Ag8In2SnPbSb4 (space group Cmmm) by DFT-r2SCAN → ΔH_f 0.2 eV/atom
ZrNiSi3 (space group Cmmm) by optB86b-vdW (remark: doubtful: it includes the strain energy of another functional's geometry) → ΔH_f -0.6 eV/atom
NbRh5 (space group Cmmm) by DFT-r2SCAN → ΔH_f -0.4 eV/atom
TaNbFe (space group Fmmm) by DFT-r2SCAN → ΔH_f 0.1 eV/atom
La3Tl4Sn2 (space group C2/m) by SCAN+rVV10 (remark: doubtful: it includes the strain energy of another functional's geometry) → ΔH_f -0.7 eV/atom
TeSO4 (space group C2/c) by r2SCAN+D3(BJ) → ΔH_f -1.1 eV/atom
Sn2Ge3Se5 (space group Immm) by revTPSS (remark: doubtful: it includes the strain energy of another functional's geometry) → ΔH_f -0.3 eV/atom
BaOsFeO6 (space group P-31m) by DFT-r2SCAN → ΔH_f -1.6 eV/atom
PdAgZnAl (space group F-43m) by RPA@r2SCAN → ΔH_f -0.4 eV/atom
Tl2PbBr4 (space group C2/m) by r2SCAN+rVV10 (remark: doubtful: it includes the strain energy of another functional's geometry) → ΔH_f -1.1 eV/atom
B2 TiRu (space group Pm-3m) by RPA@PBEsol (remark: doubtful: it includes the strain energy of another functional's geometry) → ΔH_f -0.8 eV/atom; vs experiment: formation enthalpy -154 kJ/mol, or -0.7981 eV/atom (calorimetry)
ZrRuCoIn (space group F-43m) by AM05 (remark: doubtful: it includes the strain energy of another functional's geometry) → ΔH_f -0.3 eV/atom
TaVTi2Se8 (space group P-1) by SCAN+rVV10 (remark: doubtful: it includes the strain energy of another functional's geometry) → ΔH_f -1.0 eV/atom
HfZr2N2 (space group Immm) by r2SCAN+SOC → ΔH_f -1.6 eV/atom
SiGeO4 (space group I-4) by vdW-DF-cx → ΔH_f -2.2 eV/atom
ordered Mg0.4Hg0.6S0.2Se0.8 (space group R3m) by DFT-PBEsol → ΔH_f -0.6 eV/atom